formula & space group & case & experimental value & theory & remark & result \\
\hline
monoclinic Cu$_{2}$PbGeS$_{2}$Se$_{2}$ & C2, No. 5 & - & - & DFT-HSE06 & - & volume 22.9 Å³ per atom \\
HfSiO4 & I41/amd & +0.75% uniaxial strain along [110] & unstrained HfSiO4 (I41/amd): volume = 10.73 Å³/atom (diffraction) & PET-OMAD-S (machine-learned potential) & - & volume 10.7 Å³ per atom \\
rhombohedral LiSc$_{2}$BiO$_{6}$ & R3, No. 146 & R3 atomic arrangement with 75% mixed pairs & - & MACE-MPA-0 (machine-learned potential) & - & volume 12.5 Å³ per atom \\
trigonal Cu$_{2}$Co$_{7}$Ni & P3m1, No. 156 & at 20 GPa & - & DFT-PBEsol & - & lattice parameter along the a axis 2.401 Å; lattice parameter c 19.61 Å; density 10.15 g/cm^3; average nearest-neighbour interatomic distance 2.364 Å \\
KAgO2 & Pmmm & - & - & MACE-MPA-0 (machine-learned potential) & - & volume 16.8 Å³ per atom \\
MgMn2Hg2Te5 & Cm & spins ferromagnetic & - & DFT-PBEsol & - & largest local magnetic moment (spin contribution) 4.211 μB \\
In4SiS4 & Cc & +2% uniaxial strain along [010], other dimensions held & - & DFT-PBEsol & doubtful & electron effective mass 0.26 mₑ \\
Na2NiCrF7 & Imma & -1.5% biaxial strain in the (001) plane & - & DFT-PBEsol & - & electron effective mass 2.46 mₑ \\
trigonal MgZn$_{7}$S$_{7}$Se & P3m1, No. 156 & - & - & DFT-r2SCAN & - & density 4.019 g/cm^3; average nearest-neighbour interatomic distance 2.349 Å; lattice parameter along the a axis 3.848 Å; lattice parameter c 25.30 Å; mean distance between the magnesium site and the 4 closest atoms 2.463 Å \\
monoclinic FeCo$_{3}$Zn$_{3}$O$_{8}$ & C2/m, No. 12 & - & - & PBE+U & - & magnetic moment 0.14 μB/atom \\
cubic double perovskite Ba$_{2}$ZnUO$_{6}$ & - & - & - & DFT-HSE06 & doubtful & directional harmonic mean hole mass ⟨1/m$_{h}$*⟩⁻¹ 1.181 mₑ \\
tetragonal ZnOsPd$_{6}$ & P4/mmm, No. 123 & - & - & DFT-r2SCAN & - & volume 14.6 Å³ per atom \\
monoclinic Te$_{2}$PtS$_{6}$ & C2/m, No. 12 & +1.5% strain along the [010] axis, no transverse cell relaxation & - & rev-vdW-DF2 & - & computed E$_{gap}$ 0.44 eV \\
Cs2KInCl4 & Cm & - & - & WC & - & formation enthalpy -1.88 eV/atom \\
cubic Ti$_{3}$Au & Pm$\bar{3}$m, No. 221 & using the Ti$_{3}$Cu cell parameters & - & DFT-r2SCAN & - & frequency of the lowest Γ-point optical mode (negative values denote imaginary frequencies) 166.5 cm⁻¹ \\
cubic Cd$_{3}$ZnS$_{4}$ & P$\bar{4}$3m, No. 215 & - & - & PBEsol+D3 & - & directional harmonic mean hole mass ⟨1/m$_{h}$*⟩⁻¹ 0.289 mₑ \\
monoclinic Fe$_{2}$Co$_{5}$Ni$_{5}$ & C2/m, No. 12 & (010)-plane biaxial strain: +0.5% & - & DFT-HSE06 & - & computed E$_{gap}$ 0.00 eV \\
Na2PdI6 & R-3, #148 & - & - & HSE06+D3(BJ) & - & volume 32.1 Å³ per atom \\
tetragonal HfPd$_{6}$Sn & P4/mmm, No. 123 & - & - & DFT-HSE06 & doubtful: it includes the strain energy of another functional's geometry & formation enthalpy -0.88 eV/atom \\
EuCd & Pnma & - & - & DFT-PBEsol & - & volume 29.7 Å³ per atom \\
LiCuAg3Zn4 & Imm2 & - & - & DFT-r2SCAN & - & lattice parameter along the a axis 3.957 Å; lattice constant b 8.125 Å; lattice parameter c 8.217 Å; density 8.242 g/cm^3; average nearest-neighbour interatomic distance 2.619 Å; minimum distance from Li to its nearest neighbors 2.593 Å \\
monoclinic ScAsO$_{4}$ & P2$_{1}$/c, No. 14 & - & - & DFT (LDA) & - & electron effective mass 0.52 mₑ \\
tetragonal Nb$_{4}$ZrFe$_{5}$ & P4/mmm, No. 123 & at 6 GPa & - & N12 & - & magnetic moment 0.38 μB/atom \\
tetragonal HfTa$_{2}$Fe$_{3}$ & P4/mmm, No. 123 & using the NbTa$_{2}$Fe$_{3}$ cell parameters & - & DFT-PBEsol & - & transverse elastic wave velocity in the polycrystal 2.378 km/s; Debye temperature Θ$_{D}$ from the average sound velocity 331.1 K \\